DFT results

Fe2PdMn in P3m1 (+2% biaxial strain in the (0001) plane) was studied in r²SCAN (remark: not the ground state), where its density of electronic states g(E) within roughly 0.2 eV on either side of the Fermi level equals 0.875 states/eV per atom, its ⟨v$_F$⟩ equals 2.802 10⁵ m/s, its spin polarization ratio near the Fermi energy equals -66.68 % and its highest spin magnetic moment among all atomic sites equals 3.450 μB. TiTaN$_2$ in P3m1 (on the lattice of TiWN2) was studied in LDA, where its density of electronic states g(E) within roughly 0.2 eV on either side of the Fermi level equals 0.661 states/eV per atom and its ⟨v$_F$⟩ equals 3.064 10⁵ m/s. CuAl$_2$ in I4/mmm was studied in PBEsol, where its density of electronic states g(E) within roughly 0.2 eV on either side of the Fermi level equals 0.364 states/eV per atom, its ⟨v$_F$⟩ equals 11.43 10⁵ m/s, its isotropic shear modulus μ (Hill approximation) equals 21.03 GPa, its Young's modulus E in the Hill approximation equals 59.13 GPa, its elastic stiffness c11 equals 152.1 GPa and its elastic stiffness c12 equals 95.31 GPa. Measurements on CuAl2 (I4/mcm) find a shear modulus of 41.4 GPa (4.2 K, ultrasonic pulse-echo). Measurements on CuAl2 (body-centred tetragonal, I4/mcm) find a Young's modulus of 105 GPa. TaNb3N4 in P-6m2 (-1.5% uniaxial strain along [0001]) was studied in PBEsol, where its density of electronic states g(E) within roughly 0.2 eV on either side of the Fermi level equals 0.104 states/eV per atom, its E$_{strained}$ − E$_{unstrained}$ equals 6.125 meV atom⁻¹ and its longitudinal stress in uniaxial tension (+) or compression (−) equals -11.98 GPa.